Computed values

r2SCAN+D4 run on KCl (Cmcm) finished: volume = 38.2 Å³ per atom [experiment: KCl (Fm-3m): volume = 30.94 Å³/atom (diffraction)]
r²SCAN run on zincblende Sn0.5Ge0.5, at 1 GPa finished: lattice constant a = 6.092 Å, density = 5.622 g/cm³, mean distance to the nearest neighbour = 2.638 Å, shortest distance from Sn to its first shell of neighbours = 2.638 Å, longest distance from Sn to its first shell of neighbours = 2.638 Å, change in volume = -1.723 %